| Compound | Space group | Case | Method | Remark | Result | measured |
|---|---|---|---|---|---|---|
| ordered In0.6Ga0.4P0.6Sb0.4 | R3m | +1% [1-100] uniaxial strain | PET-OMat-S+D3(BJ) (machine-learned potential) | - | atomic volume 26.8 Å³/atom | - |
| In4AlGaP2As4 | Cm | (001) in-plane biaxial strain of +1.5%, no out-of-plane cell relaxation | PET-MAD-S 1.6+D3(BJ) (machine-learned potential) | - | energy difference ΔE with respect to the unstrained lattice 5.357 meV/atom; mean biaxial stress (tension positive) 2.192 GPa | - |
| Cs2LiBiCl6 | Fm-3m | - | WC | without LO-TO splitting | highest-frequency Γ mode without LO–TO splitting 273 cm-1 | - |
| Ti2Ta2Mn | Fmmm | - | HSE06 | - | atomic volume 16.0 Å³/atom | - |
| HfPt2Ga | P6_3/mmc | ε_biax = +0.75% in the (11-20) plane | LDA | - | density of states N(E) averaged over approximately EF ± 0.2 eV 0.437 states/eV per atom | - |
| LaCoPoO6 | P312 | - | PBEsol | - | formation energy per atom -1.66 eV/atom | - |
| TaNb2Ge6 | C222 | - | HSE06 | doubtful: it includes the strain energy of another functional's geometry | formation energy per atom -0.37 eV/atom | - |
| CuAgGa2Br8 | C2 | at 4.5 GPa | PBEsol | - | atomic volume 24.4 Å³/atom | - |
| MgBe2SeS2 | Cc | [001] axis strained by +2.4%, remaining dimensions unchanged | HSE06 | - | lowest ω_opt(Γ) (< 0 if imaginary) 96.38 cm-1 | - |
| CsCl-type iron monosilicide | - | under 3 GPa | MS2 | - | atomic volume 10.2 Å³/atom | - |
| lithium hexafluorostannate | P-31m | - | SevenNet-l3i5 (machine-learned potential) | - | formation energy per atom -2.78 eV/atom | - |
| CaAl2S4 | Cccm | - | r2SCAN | - | ρ 2.395 g cm⁻³; mean nearest-neighbour distance 2.358 Å; a-axis length 5.939 Å; lattice constant b 10.19 Å; cell length c 10.19 Å; average distance between S and its 2 nearest neighbours 2.262 Å | - |
| SrAgGaGe2 | I-4m2 | - | HSE06 | - | formation energy per atom -0.33 eV/atom | - |
| TaNiSi | C2/m | - | PBEsol | - | resistivity ρ at 300 K 27.2 micro-ohm cm | - |
| MgTlF3 | Pm-3m | - | PET-MAD-S 1.6 (machine-learned potential) | - | atomic volume 13.5 Å³/atom | - |
| PtPd2Mg | P4/mmm | - | HSE06 | doubtful: it includes the strain energy of another functional's geometry | formation energy per atom -0.62 eV/atom | - |
| Ta5Mo2 | R-3m | - | EAM (force field) | - | B0 207 GPa | - |
| SiO2 | Cc | +0.8% biaxial strain in the (010) plane | r2SCAN | - | a-axis length 5.094 Å; lattice constant b 8.620 Å; cell length c 8.348 Å; ρ 2.179 g cm⁻³; mean nearest-neighbour distance 1.608 Å; shortest Si nearest-neighbour distance 1.605 Å | SiO2 (Cc): a = 18.49, b = 4.991 Å (single crystal, single-crystal X-ray diffraction, on the paper's own axes); unstrained SiO2 (low tridymite (monoclinic), Cc): density = 2.27 g/cm³ (293 K) |
| CuGeBi | F-43m | - | LDA | without LO-TO splitting | highest-frequency Γ mode without LO–TO splitting 130 cm-1 | - |
| RuCu8 | I4/mmm | - | N12 | - | density of states N(E) averaged over approximately EF ± 0.2 eV 0.659 states/eV per atom | - |
| ZrRuAuZn | I-4m2 | - | PBEsol | - | formation energy per atom -0.39 eV/atom | - |
| ordered In1.5Ga1.5N2As | P3m1 | - | PBEsol | - | shear modulus (VRH average) 31.98 GPa; E_VRH 86.89 GPa; C11 148.2 GPa; C12 71.16 GPa; C13 76.98 GPa; C33 180.4 GPa | - |
| ordered BaSe0.25Te0.75 | Cmmm | - | TASK | - | theoretical band gap 3.04 eV | - |
| Pd2Pt2Al | C2/m | - | vdW-DF-C09 | - | density of states N(E) averaged over approximately EF ± 0.2 eV 0.777 states/eV per atom | - |
| alpha-copper(I) gallium oxide | - | under 2.5 GPa | r2SCANh | - | theoretical Eg^dir 3.377 eV | CuGaO2 (Pna21) at ambient pressure: band gap = 1.47 eV (powder, diffuse reflectance absorption edge) |
| caesium orthovanadate | I-42m | - | LDA+U | without LO-TO splitting | highest-frequency Γ mode without LO–TO splitting 828 cm-1 | - |
| Pt6MgAl | Fm-3m | - | HSE06 | - | B0 229 GPa | - |
| VSnS3Se | Pm | - | r2SCAN+D3(BJ) | - | atomic volume 21.4 Å³/atom | - |
| VNO | I41md | - | r2SCAN+rVV10 | - | formation energy per atom -1.57 eV/atom | - |
| InGaAlP2As | Cm | - | r2SCAN+D4 | doubtful: it includes the strain energy of another functional's geometry | formation energy per atom -0.50 eV/atom | - |
| Ti3Mn | Immm | under 4.5 GPa | PET-OMAD-S (machine-learned potential) | - | atomic volume 14.1 Å³/atom | - |
| 2H-copper aluminum dioxide | P6_3/mmc | ε_biax = -1.2% in the (11-20) plane | HSE06 | - | theoretical Eg^dir 3.922 eV | - |